Cd4HgTe5 in I-4 by PBEsol -> calculated electronic band gap 0.35 eV [lab value: Cd4HgTe5 (alloy, F-43m): band gap 1.05 eV (300 K, optical transmission)]
tetragonal Ga2GeTe in #122 by HSE06 -> calculated electronic band gap 0.97 eV
Zr3PdAu5Al3 in Imm2 by AM05 -> calculated electronic band gap 0.00 eV
trigonal BaMoPO6 in #149 by PBEsol+U (remark: not the ground state) -> calculated electronic band gap 2.04 eV
trigonal Nb2W4Mo3 in #164 by HISS -> calculated electronic band gap 0.00 eV
SrGaPO in P3m1, on the lattice of BaGaPO by GW (G0W0@r²SCAN) -> calculated electronic band gap 2.60 eV
monoclinic ordered ZnS0.6Se0.4 in #5 by HSE06 -> calculated electronic band gap 2.93 eV
trigonal CsScCdBr6 in #149 by r2SCAN -> calculated electronic band gap 3.41 eV
orthorhombic Zr2RuSi2 in #71 by AM05 -> calculated electronic band gap 0.00 eV
tetragonal Li2PbGeS4 in #121, uniaxial [001] strain of +1.2% by HSE06 -> calculated electronic band gap 3.02 eV [lab value: unstrained Li2PbGeS4 (I-42m): optical gap 2.41 eV (reported as an indirect gap, at an unstated temperature)]
CuAl7 in P4/mmm by LDA -> calculated electronic band gap 0.00 eV
trigonal Na6OTe2 in #164 by evGW0@r²SCAN -> calculated electronic band gap 3.02 eV
rhombohedral WV2S6 in #148 by HSEsol -> calculated electronic band gap 0.00 eV
NbAl in Fd-3m by HSE12 -> calculated electronic band gap 0.00 eV
tetragonal ordered AuGa0.5Al0.5Se2 in #121 by PBE0+SOC -> calculated electronic band gap 0.98 eV
tetragonal MoAuAl in #107, with the lattice vectors of NbAuAl by LDA -> calculated electronic band gap 0.00 eV
indium(III) antimonide-I, uniaxial [110] strain of +2.4% by WC -> calculated electronic band gap 0.00 eV [lab value: unstrained InSb (zincblende, F-43m): band gap 0.18 eV (298 K)]
LiNbO3-type zinc metagermanate in #161 by r²SCANh -> calculated electronic band gap 3.33 eV
monoclinic InTaSe4 in #13 by PBEsol -> calculated electronic band gap 0.00 eV
Mg2Sn3 in R-3m by r2SCAN -> calculated electronic band gap 0.00 eV
monoclinic SrCa5Te6 in #12 by HSE06 -> calculated electronic band gap 2.35 eV
hexagonal TaNb2C3 in #187 by HSE06 -> calculated electronic band gap 0.00 eV
orthorhombic WTa5C6 in #21 by HSE06 -> calculated electronic band gap 0.00 eV
rhombohedral lanthanum(III) oxide (La2O3) in #148 by HSE06 -> calculated electronic band gap 4.95 eV [lab value: La2O3 (P-3m1): band gap 5.4 eV (single crystal, optical absorption edge)]
cubic TiOsCoGa in #216, with the lattice vectors of TiFeCoGa by r2SCAN -> calculated electronic band gap 0.00 eV
monoclinic Cu2InScO4 in #12 by r2SCAN -> calculated electronic band gap 1.52 eV
orthorhombic ordered Ta3Te1.5S0.5 in #38, uniaxial [010] strain of -2% by HSE06+D3(BJ) -> calculated electronic band gap 0.00 eV
trigonal ZrTaSeTe3 in #156, +1% equibiaxial strain in (0001) by vdW-DF3-opt2 -> calculated electronic band gap 0.00 eV
monoclinic K4CaSnSe2Te2 in #6, with the lattice vectors of K4SnPbSe2Te2 by revM06 -> calculated electronic band gap 3.24 eV
rhombohedral boron monoselenide (BSe) in #166 by r²SCAN+rVV10 -> calculated electronic band gap 2.04 eV
Y2ScGaN4 in R3m, on the lattice of Y2ScInN4 by optB88-vdW -> calculated electronic band gap 0.75 eV
rhombohedral RbLi2As in #166 by M06 -> calculated electronic band gap 1.94 eV